First-principles data

[GGA-PBE] PtAl₂ (I4/mmm): volume = 15.3 Å³/atom; vs experiment: PtAl2 (Fm-3m): volume = 17.20 Å³/atom (diffraction)
[RPBE] Rb₃BiSbCl₉ (P3m1): hole mass (harmonic mean over directions) = 1.239 m_e
[PBE+D3(BJ)] SnSSe, freestanding sheet, +1.2% biaxial strain in its plane (remark: doubtful): ionization energy = 6.10 eV
[r²SCAN] TaMoN₂ (Imm2): density of states within about 0.2 eV of the Fermi level = 0.341 states/eV per atom, mean Fermi velocity = 5.028 10⁵ m/s
[GGA-PBEsol] ScBi₂FeO₆ (R3), -0.5% biaxial strain in the (0001) plane: volume = 12.9 Å³/atom
[r2SCAN+SOC] Sr₂CuCl₄I₂ (I4/mmm): density of states within about 0.2 eV of the Fermi level = 0.480 states/eV per atom
[GGA-PBE] Sb₂CS (R3m): volume = 21.0 Å³/atom
[DFT-LDA] CuSnO₃ (R3̄): net moment = 0.20 μB/atom
[PET-MAD-S 1.6 (machine-learned potential)] Si (Ia3̄): shear modulus (Hill average) = 64.39 GPa, Young's modulus (Hill average) = 154.5 GPa, energy relative to the Cmcm structure = 70.97 meV/atom, Poisson's ratio (Hill average) = 0.200, Vickers hardness (empirical estimate) = 9.722 GPa, longitudinal speed of sound in a polycrystal = 8.217 km/s; vs experiment: Si (Fd-3m): shear modulus = 66.2 GPa, Poisson's ratio = 0.23 (polycrystal), Knoop hardness = 1100 kgf/mm² (298 K), longitudinal speed of sound = 9101 m/s, or 9.101 km/s; Si (phase not stated): Young's modulus = 165 GPa (melt-infiltrated phase in SiC/SiC composite matrix, nanoindentation)
[GGA-PBEsol] TiPtSi (F4̄3m), on the lattice of HfPtSi: static permittivity = 26.0
[GGA-PBEsol] MgHgSe₁₀ (C2/m): energy of formation = -0.08 eV/atom
[MACE-MPA-0 (machine-learned potential)] Mg₂Ag₃Zn (R3̄m) (remark: without LO-TO splitting): top optical phonon = 239 cm-1
[PBEsol+D3(BJ)] chalcopyrite ZnSiAs2 (I-42d): mean electron mass = 0.34 m_e
[GGA-PBEsol] Ca₃CTe (Pm3̄m): lattice constant a = 4.959 Å, density = 3.538 g/cm³, mean distance to the nearest neighbour = 2.685 Å
[DFT-LDA] Zr₂TiPtSi₄ (Pm) (remark: doubtful: the average over energy may be far from the value at the Fermi level itself, and can even change the other way): density of states within about 0.2 eV of the Fermi level = 0.469 states/eV per atom
[WC] GaAl₆BP₈ (P4̄2m): calculated band gap = 1.21 eV
[MACE-MPA-0 (machine-learned potential)] MgZnSe₂ (Cm): bulk modulus = 49 GPa
[HSE06@PBE] Li₂GeO₃ (Cmc2₁): calculated band gap = 5.56 eV; vs experiment: optical gap = 6.0 eV
[DFT-LDA] Hg₄Cr₂As₃I₃ (Pm), +1.5% biaxial strain in the (100) plane, other dimensions held: net moment = 0.66 μB/atom
[GGA-PBEsol] Sn₂GeSiO₈ (Pmmm), +1.5% shear strain between [010] and [100]: mean electron mass = 0.22 m_e
[PET-OMat-S (machine-learned potential)] Cs₄HfSnCl₁₂ (R3̄m): volume = 34.5 Å³/atom
[GGA-PBE] TaP (I4₁md), +1.12% shear strain between [100] and [001]: energy relative to the unstrained cell = 0.659 meV/atom, shear stress = 1.196 GPa
[GGA-PBEsol] MnCoAgSn (F4̄3m), +0.8% uniaxial strain along [111]: density of states within about 0.2 eV of the Fermi level = 0.810 states/eV per atom, mean Fermi velocity = 3.663 10⁵ m/s, spin polarisation near the Fermi level = -38.22 %, largest spin moment on one atom = 3.448 μB
[GGA-PBEsol] wurtzite GaP (P63mc): lattice constant a = 3.833 Å, lattice constant c = 6.319 Å, density = 4.160 g/cm³, mean distance to the nearest neighbour = 2.352 Å; vs experiment: GaP (P63mc): a = 3.842, c = 6.335 Å (nanostructure, synchrotron X-ray diffraction); GaP (cubic -43m, F-43m): density = 4130 kg/m³